First-principles data

[PET-OMat-S (machine-learned potential)] Rb2NaLiTe2 (P-4m2): bulk elastic modulus = 17 GPa
[hybrid DFT (HSE06)] Ti4AuSiN2 (P-6m2): bulk elastic modulus = 200 GPa
[HISS] Os4Al3Si (P4/mmm): bulk elastic modulus = 289 GPa
[PET-OMat-S (machine-learned potential)] NbTaWMo (Cmm2): bulk elastic modulus = 224 GPa
[HISS] CoGaGe (F-43m): bulk elastic modulus = 155 GPa
[DFT (PBEsol)] CaZnN (P42/mmc): bulk elastic modulus = 79 GPa
[PET-OMAD-S+D3(BJ) (machine-learned potential)] Na4HgSb2 (R-3m): bulk elastic modulus = 19 GPa
[DFT (PBEsol)] Zn2PbSiSbP3 (P1): bulk elastic modulus = 67 GPa
[PET-OMAD-S (machine-learned potential)] copper indium disulfide (Pmn21): bulk elastic modulus = 68 GPa [lab value: CuInS2 (I-42d): bulk modulus 75 GPa]
[PET-OMat-S (machine-learned potential)] LaTiSiGe2 (I-4m2): bulk elastic modulus = 83 GPa
[hybrid DFT (HSE06)] L12 VNi3: bulk elastic modulus = 203 GPa
[MACE-MPA-0 (machine-learned potential)] Ba2TiSnSe6 (Fm-3m): bulk elastic modulus = 40 GPa
[DFT (PBEsol)] HfPdGe (F-43m): bulk elastic modulus = 151 GPa
[DFT (PBEsol)] Pb5CdSe3Te3 (P3m1): bulk elastic modulus = 51 GPa
[SevenNet-l3i5 (machine-learned potential)] RbAgTe (P63/mmc): bulk elastic modulus = 22 GPa
[PET-OMAD-S (machine-learned potential)] ZrNb2Al (P4/mmm): bulk elastic modulus = 118 GPa
[DFT (PBEsol)] TaNb4Mo (Cmmm): bulk elastic modulus = 199 GPa
[HSE12s] ZrIrAgAl (F-43m): bulk elastic modulus = 172 GPa
[optPBE-vdW] Ba2SrNP (P4/mmm): bulk elastic modulus = 44 GPa
[DFT (PBEsol)] BeZnSi2Sb4 (I-4): bulk elastic modulus = 59 GPa
[DFT-LDA] CaSnSeO6 (P312): bulk elastic modulus = 120 GPa
[PET-OMAD-S (machine-learned potential)] YAg (Cmcm): bulk elastic modulus = 69 GPa [lab value: YAg (Pm-3m): bulk modulus 70.1 GPa (single crystal, from measured single-crystal elastic constants)]
[rVV10] Pt3S2Se2Te2 (P3m1): bulk elastic modulus = 56 GPa
[PET-OMat-S+D3(BJ) (machine-learned potential)] KInS (P21/m): bulk elastic modulus = 16 GPa
[rev-vdW-DF2] Cs2KIrBr6 (Fm-3m): bulk elastic modulus = 19 GPa
[rVV10] GeAs2S4 (R-3m): bulk elastic modulus = 45 GPa
[PET-OMat-S (machine-learned potential)] Zr8TaW (P-1): bulk elastic modulus = 87 GPa
[DFT (PBEsol)] CaYSb (P4/nmm): bulk elastic modulus = 48 GPa
[WC] Au3VSe4 (P-43m): bulk elastic modulus = 34 GPa
[PET-OMAD-S (machine-learned potential)] Nb4Ta3Mo2 (P-3m1): bulk elastic modulus = 178 GPa
[PET-OMAD-S (machine-learned potential)] TaIrCuAl (F-43m): bulk elastic modulus = 205 GPa
[GFN1-xTB (tight binding)] InGa2Al3P6 (P-4m2): bulk elastic modulus = 71 GPa